ZrNbSe4 in P2/m
functional: vdW-DF3-opt2
cell volume per atom: 23.0 Å³/atom

TaWGe2Si2 in C2/m
functional: r2SCAN+D3(BJ)+SOC
calculated bandgap energy: 0.00 eV

zircon-type LuVO4 in I41/amd
functional: r²SCAN
remark: without LO-TO splitting
highest-frequency Γ mode without LO–TO splitting: 922 1/cm
lab value: highest zone-centre phonon 899 cm⁻¹ (Raman)

BaIn2TeSe3 in C2
functional: HSE
calculated bandgap energy: 2.54 eV

Rb2ZrClI3Br2 in Cm, uniaxial strain ε = +1% along [001]
functional: HISS
calculated minimum direct band gap: 3.384 eV
energy relative to the unstrained structure: 0.157 meV atom⁻¹
σ (uniaxial, tension positive): 0.119 GPa

Cd3Zn3S4Se2 in P3m1
functional: r²SCAN
remark: without LO-TO splitting
highest-frequency Γ mode without LO–TO splitting: 332 1/cm

BaO3 in Aea2
functional: GGA-PBEsol
cell volume per atom: 16.4 Å³/atom

PdNiGe in P4/nmm
functional: rev-vdW-DF2
density of electronic states g(E) within roughly 0.2 eV on either side of the Fermi level: 0.182 states/eV per atom

BaAg2GaGe in I-4m2
functional: GGA-PBEsol
frequency of the lowest Γ-point optical mode (negative values denote imaginary frequencies): 46.25 1/cm

VNi in Pm-3m
functional: LDA
remark: doubtful
cell volume per atom: 11.5 Å³/atom

NbTiSi in Fmmm
functional: HSE
calculated bandgap energy: 0.00 eV

Mg3ZnO4 in P-6m2, +1.5% biaxial strain in the (0001) plane
functional: rigid-ion Morse (force field)
energy relative to the unstrained structure: 3.909 meV atom⁻¹
average in-plane stress (tensile positive): 3.593 GPa

NiAg in R-3m
functional: HSE
cell volume per atom: 14.6 Å³/atom

Ti3Mo2 in R-3m, +1% equibiaxial strain in (0001)
functional: r²SCAN
strain component in the direction normal to (0001): -0.806 %

ordered ScTe0.5S0.5 in R3m, -1% equibiaxial strain in (11-20)
functional: BEEF-vdW
cell volume per atom: 21.1 Å³/atom

ordered Mg0.4Hg0.6Se0.6Te0.4 in R3m, -1.5% equibiaxial strain in (0001)
functional: PBEsol+D3(BJ)
calculated bandgap energy: 0.00 eV